DFT results

gamma-uranium trioxide (space group I41/amd, tetragonal) was studied in r2SCAN meta-GGA, where its calculated smallest same-k valence-to-conduction gap with SOC equals 1.84 eV. In experiments on UO3 (P21), the band gap is 2.17 eV (experimental value quoted from Idriss).
monoclinic Bi2Rb3ScSe6 (space group C2/m, monoclinic) was studied in r²SCAN+rVV10, where its calculated smallest same-k valence-to-conduction gap with SOC equals 1.51 eV.
Within r2SCAN meta-GGA, monoclinic LiO8Se2Tl (space group C2/m, monoclinic) is found to have a calculated smallest same-k valence-to-conduction gap with SOC of 2.12 eV.
RbTlCaI4 (space group I4mm) was studied in r²SCAN+rVV10, where its calculated smallest same-k valence-to-conduction gap with SOC equals 3.14 eV.
Cs3SnPSe7 (space group P-1) was studied in r²SCAN+rVV10, where its calculated smallest same-k valence-to-conduction gap with SOC equals 1.89 eV. Measurements on it find a band gap of 2.09 eV (triclinic).
Within r2SCAN meta-GGA, monoclinic Rh2Sb2TiZr (space group Pm, monoclinic) is found to have a calculated smallest same-k valence-to-conduction gap with SOC of 1.10 eV.
Within r²SCAN+rVV10, monoclinic Cd2PbRb2Te4 (space group C2/m, monoclinic) is found to have a calculated smallest same-k valence-to-conduction gap with SOC of 1.44 eV.
monoclinic Lu4Po3S4 (space group C2/m, monoclinic) was studied in r²SCAN+rVV10, where its calculated smallest same-k valence-to-conduction gap with SOC equals 0.85 eV.
SrCa2TeO6 (space group R-3) was studied in r2SCAN meta-GGA, where its calculated smallest same-k valence-to-conduction gap with SOC equals 4.51 eV.
Within r2SCAN meta-GGA, monoclinic Cs3Ge2O7Tl (space group C2/c, monoclinic) is found to have a calculated smallest same-k valence-to-conduction gap with SOC of 2.32 eV.
Within r²SCAN+rVV10, triclinic As2Cs2Te5 (space group P-1, triclinic) is found to have a calculated smallest same-k valence-to-conduction gap with SOC of 0.50 eV.
Within r²SCAN+rVV10, monoclinic Ac2LaRb3Se6 (space group C2/m, monoclinic) is found to have a calculated smallest same-k valence-to-conduction gap with SOC of 2.73 eV.
tetragonal Ac2H4S2Sr (space group I4/mmm, tetragonal) was studied in r2SCAN meta-GGA, where its calculated smallest same-k valence-to-conduction gap with SOC equals 2.38 eV.
Within r²SCAN+rVV10, orthorhombic BeBrI (space group Ima2, orthorhombic) is found to have a calculated smallest same-k valence-to-conduction gap with SOC of 4.83 eV.
Within r2SCAN meta-GGA, monoclinic CsF8NbTl2 (space group P2/m, monoclinic) is found to have a calculated smallest same-k valence-to-conduction gap with SOC of 3.05 eV.
Within r2SCAN meta-GGA, monoclinic Cd2Na3S6Sb (space group C2/m, monoclinic) is found to have a calculated smallest same-k valence-to-conduction gap with SOC of 1.16 eV.